We ran TM on NbAu5 (space group #65) and found that its volume is 17.2 A^3/atom.
When BeGePAs (space group #24) is calculated with GGA-PBEsol (remark: without LO-TO splitting), the highest phonon wavenumber at q = 0 (without LO–TO splitting) is 583 1/cm.
When CSn3 (space group #156) is calculated with HISS, the DOS within ~0.4 eV of E_F is 0.280 states/eV per atom.
When Cs2KCo3Se6 (space group #12) (+2.4% (100) biaxial strain) is calculated with evGW0@r²SCAN, the calculated band-gap energy is 1.61 eV.
When Ba2ZrGeO6 (space group #225) is calculated with rigid-ion Morse (force field), the volume is 13.2 A^3/atom.
When Hg5S2SeTe2 (space group #119) is calculated with PET-OMat-S+D3(BJ) (machine-learned potential) (remark: without LO-TO splitting), the highest phonon wavenumber at q = 0 (without LO–TO splitting) is 226 1/cm.
We ran HSE on In2AlAs3 (space group #156) (lattice parameters set to In2AlP3 values) and found that its calculated band-gap energy is 1.65 eV.
When NbNi2Si3 (space group #115) is calculated with vdW-DF3-opt2, the volume is 14.3 A^3/atom.
We ran HSE on BiSbV2O8 (space group #3) and found that its calculated band-gap energy is 3.65 eV.
When silver indium disulfide (AgInS2) (space group #156) is calculated with r²SCAN, the enthalpy of formation is -0.55 eV per atom.
We ran AM05 on tetragonal LaVO4 (space group I41/amd) (+1% uniaxial strain along [001]) and found that its calculated band-gap energy is 2.99 eV. Experiment gives unstrained LaVO4 (monoclinic monazite, P21/c) a band gap of 3.5 eV (powder).
When RbAgH2Cl4 (space group I222) is calculated with r²SCAN, the enthalpy of formation is -1.01 eV per atom.
When Y2In2GaN5 (space group R-3m) is calculated with HSE, the softest optical mode frequency at q = 0 (negative if unstable) is 57.58 1/cm.
When AlGa3TeSe2S (space group Pm) is calculated with rVV10, the B_0 is 29 GPa.
We ran AM05 on Sn6SeTe5 (space group #12) (lattice parameters set to Pb6SeTe5 values) and found that its calculated band-gap energy is 0.00 eV.
We ran r²SCAN on BaSr (space group #227) (remark: doubtful: two programs disagree under PBEsol) and found that its resistivity ρ at 300 K is 68.3 micro-ohm cm.